Computed values

Within PBEsol, with the gap widened to HSE06's, tetragonal Rb3Au2Br in No. 139 is found to have an ion-clamped dielectric constant (Eg increased to the HSE06 value) of 3.2 and a static dielectric constant with the band gap corrected to the HSE06 value of 6.4.

Within r2SCAN+U, tetragonal NiPd4O5 in No. 84 is found to have a shear modulus μ of 43 GPa and an elastic modulus (E) of 118 GPa.

Within r²SCAN, NiPdSi in P-62m is found to have an E_form of -0.61 eV per atom.

a cubic LiMg6ScO8(210) slab in No. 225 was studied in r2SCAN+rVV10, where its γ_surf equals 1.91 J m-2.

cubic KBaSb in No. 216 was studied in r²SCAN, where its bulk elastic modulus equals 21 GPa.

orthorhombic Ti5Sn2H8 in No. 65 was studied in r²SCAN, where its total magnetic moment per atom equals 0.00 Bohr magnetons per atom.

L12 Ni3Cu was studied in r²SCAN, where its bulk elastic modulus equals 206 GPa.

trigonal HgSe2 in No. 152 (temperature: 600, bands: hse06, carriers: electrons, doping: 19) was studied in phonons at Γ and the response to a field (r2SCAN+rVV10), where its εs (AMSET input) equals 16.1 and its effective polar phonon frequency in energy units equals 11 meV.

hexagonal ordered W0.5Mo0.5S2 in No. 187 was studied in TASK, where its calculated band gap equals 1.05 eV. Experiment gives W0.5Mo0.5S2 (alloy, P63/mmc) a band gap of 1.4 eV (photoluminescence at ambient conditions).

Ni4BeSi in C2/m was studied in r²SCAN, where its E_form equals -0.38 eV per atom.

Zr3O3N2 in Cmcm was studied in HSE, where its E_form equals -2.79 eV per atom.

Within r2SCANh, of the electrons alone, at long wavelengths, tetragonal MgAl2GeAs4 in No. 82 is found to have a birefringence of 0.018 and an optical refractive index of 2.982.

Within r²SCAN, an orthorhombic TlCu3Sc2S5(010) slab in No. 63 is found to have a γ_surf of 0.43 J m-2.

Within r2SCAN+rVV10, CaSn4Te5 in R-3m is found to have a total magnetic moment per atom of 0.00 Bohr magnetons per atom.

Ge3Te4S2 in Fdd2 was studied in HSE, where its calculated direct gap Eg^dir equals 1.86 eV.

Within r2SCAN+U, triclinic Na3CaFe2(PO4)3 in No. 2 is found to have a minimum optical vibrational frequency of 67 cm⁻¹.

Within r2SCAN+rVV10, monoclinic Sb3Se4 in No. 12 is found to have an a-axis plasma energy ħω_p of 3.17 eV, an intraband plasma frequency for b-axis polarisation of 2.01 eV, a plasma frequency along the c axis of 1.28 eV and a largest plasma energy ħω_p along any direction of 3.19 eV.

Within GGA-PBEsol, orthorhombic Re5RuB2 in No. 38 is found to have a total magnetic moment per atom of 0.00 Bohr magnetons per atom.

Within r2SCAN+rVV10, InGaAs2 in Pna21 is found to have a bulk elastic modulus of 67 GPa.

monoclinic Ca2Nb2O7 in No. 4 was studied in Boltzmann equation in r2SCAN, where its ratio of coherence conductivity κc to total lattice thermal conductivity κL at 300 K (BTE with the r2SCAN functional) equals 34.13 %, its r2SCAN Boltzmann-transport lattice thermal conductivity anisotropy (highest/lowest direction) at 300 K equals 1.89, its lowest principal lattice thermal conductivity at 300 K from the phonon Boltzmann equation with r2SCAN force constants equals 1.64 W m-1 K-1, its average phonon linewidth-to-frequency ratio at 300 K from the Boltzmann transport equation with r2SCAN equals 2.92 % and its κl,avg at T = 300 K (r²SCAN) equals 2.4 W m-1 K-1.

Within r2SCAN+U, MgFeScO4 in R3m (gap: HSE06, wavelength: 193, thickness: 500) is found to have a calculated Kane energy EP of the lowest direct interband transition of 0.04 eV.

rhombohedral PrCuO2 in No. 166 was studied in r2SCANh, where its calculated density equals 5.57 g/cm^3 and its decomposition energy ΔEd (compound minus competing phases) equals 19 meV/atom.

trigonal Nb2CS2 in No. 156 was studied in HSE06+D3, where its calculated density equals 5.89 g/cm^3 and its decomposition energy ΔEd (compound minus competing phases) equals 30 meV/atom.

Within r²SCAN, BaZn2P2 in P-3m1 is found to have a calculated density of 4.96 g/cm^3, a decomposition energy ΔEd (compound minus competing phases) of 43 meV/atom and an atomization energy per atom of 3.15 eV per atom.